DFT results

Q: What does HSE06@PBE give for Ge2ZrSnO6 (R3m)?
A: The calculated bandgap is 3.7 eV.

Q: What does PET-OMat-S (machine-learned potential) give for K3VBi2O9 (P4/mmm)?
A: The atomic volume is 15 Å3/atom.

Task: estimate the PET-OMat-S (machine-learned potential) result for Rb3NaMg4F12 (Im-3m) (+2.25% biaxial strain parallel to (111), zero out-of-plane strain).
Answer: strain energy 6.473 meV per atom and average in-plane stress (σ_xx + σ_yy)/2 (tensile > 0) 3.222 GPa

Task: estimate the PET-OMat-S (machine-learned potential) result for TiMoCoAl (Pmmm) (-3% isotropic strain within the (010) plane).
Answer: min. optical phonon freq. at Γ (imag. as negative) 108.2 1/cm

Task: estimate the PBE0 result for Sc3GaAlN5 (I4mm).
Answer: calculated direct band gap 2.145 eV

Task: estimate the DFT (PBEsol) result for KEuAg2As2 (P-3m1).
Answer: E_f -0.6 eV/atom

Measurements on Cs2NaInCl6 (Fm-3m) find an optical gap of 4.9 eV (powder, UV-vis absorption).
Q: What does hybrid DFT (HSE06) give for Cs2NaInCl6 (Fm-3m)?
A: The calculated bandgap is 4.6 eV.

Experimentally, Fe (Im-3m) has a saturation moment per atom of 2.22 μB (from saturation magnetisation).
Q: What does LAK give for bcc Fe?
A: The magnetic moment is 2.8 μ_B/atom.

Q: What does MACE-MPA-0 (machine-learned potential) give for ordered Ta1.5Nb1.5C2 (P3m1)?
A: The min. optical phonon freq. at Γ (imag. as negative) is 10.42 1/cm.

Task: estimate the DFT (LDA) result for HfZrSe2Te2 (Pm) (+2% strain along the [010] axis, no transverse cell relaxation).
Answer: DOS near E_F (about ±0.2 eV) 0.185 states/eV per atom

Task: estimate the rigid-ion Morse (force field) result for Zn2SiO4-II (-1.5% isotropic strain within the (001) plane).
Answer: strain energy 1.471 meV per atom and average in-plane stress (σ_xx + σ_yy)/2 (tensile > 0) -1.309 GPa

Task: estimate the DFT (PBEsol) result for Ti2CO (R-3m) (with the lattice vectors of Hf2CO).
Answer: calculated bandgap 0.0 eV

Q: What does DFT (PBEsol) give for α-LiAlO2 (R-3m) (-0.5% strain applied along the [0001] axis)?
A: The calculated bandgap is 6.4 eV.

Task: estimate the PBE+D3(BJ) result for TaAsCl (R3m).
Answer: DOS near E_F (about ±0.2 eV) 0.519 states/eV per atom and average Fermi velocity 3.743 10⁵ m/s

Q: What does r2SCAN+D3(BJ) give for B2NP (Amm2)?
A: The a is 7.052 Å, the b lattice parameter is 2.831 Å, the c-axis length is 15.06 Å, the ρ is 2.207 g cm⁻³ and the nearest-neighbor distance averaged over all atoms is 1.577 Å.

Task: estimate the optB88-vdW result for h-BN (P63/mmc) (+2.25% shear strain between [11-20] and [1-100]).
Answer: electron effective mass m* 0.55 mₑ

Task: estimate the DFT (PBEsol) result for quartz-type BPO4 (P3121) (+3% isotropic strain within the (0001) plane).
Answer: strain energy 7.768 meV per atom and average in-plane stress (σ_xx + σ_yy)/2 (tensile > 0) 4.600 GPa

Task: estimate the DFT (LDA) result for ScGaO3 (R3c).
Answer: calculated direct band gap 3.860 eV

Q: What does rSCAN give for ScRuNi2O6 (R3) (remark: not the ground state)?
A: The magnetic moment is 0.3 μ_B/atom.

Task: estimate the DFT (r2SCAN) result for Cs2CuAlI6 (Fm-3m).
Answer: E_f -1.1 eV/atom

As measured, unstrained CsCdBr3 (P63/mmc) has a refractive index of 1.76 (at 1000 nm, quoted in a review table).
Q: What does DFT (PBEsol) give for hexagonal CsCdBr3 (+0.5% strain applied along the [0001] axis)?
A: The min. optical phonon freq. at Γ (imag. as negative) is 19.54 1/cm, the average electronic part of the relative permittivity is 3.559, the mean long-wavelength refractive index is 1.887 and the signed birefringence (n_ε − n_ω) is 0.045.

Q: What does MACE-MPA-0 (machine-learned potential) give for Ba3SnS4 (Pm-3m)?
A: The atomic volume is 32 Å3/atom.

Task: estimate the Tersoff (force field) result for α-BeO ([0001]–[11-20] shear strain: +1.12%).
Answer: strain energy 0.475 meV per atom and shearing stress (τ) 1.830 GPa

Experimentally, GaAs (F-43m) has a volume of 22.59 Å³/atom (diffraction).
Q: What does DFT (r2SCAN) give for wurtzite GaAs (P63mc)?
A: The atomic volume is 23 Å3/atom.

Q: What does PBE+U give for Pb2CdV2O8 (P21/m)?
A: The largest local magnetic moment (spin contribution) is 0.000 μB.

Q: What does DFT (LDA) give for Zr2WHfSi4 (Pm)?
A: The calculated bandgap is 0.0 eV.

Task: estimate the DFT (PBEsol) result for NaNbS3 (R3c).
Answer: min. optical phonon freq. at Γ (imag. as negative) 10.64 1/cm

Q: What does DFT (r2SCAN) give for Ag2Cu3InSn2 (Pm)?
A: The a is 5.356 Å, the b lattice parameter is 4.192 Å, the c-axis length is 6.464 Å, the ρ is 8.751 g cm⁻³, the nearest-neighbor distance averaged over all atoms is 2.649 Å and the lattice parameter β (conventional cell) is 97.40 deg.

Q: What does PET-OMat-S (machine-learned potential) give for BiGaO3 (C2/m) (+0.8% strain applied along the [001] axis)?
A: The atomic volume is 14 Å3/atom.

Task: estimate the GLLB-SC result for Cs2PbSnBr6 (P4/mmm).
Answer: calculated direct band gap 2.047 eV

Task: estimate the PET-MAD-S 1.6+D3(BJ) (machine-learned potential) result for GaB5N5P (Cm).
Answer: E_f -1.0 eV/atom

Measurements on HgS (cinnabar, P3121) find a highest zone-centre phonon of 347.6 cm⁻¹ (powder, Raman spectroscopy).
Q: What does PBE+D3(BJ) give for wurtzite HgS (remark: without LO-TO splitting)?
A: The highest optical phonon frequency at Γ is 282 1/cm.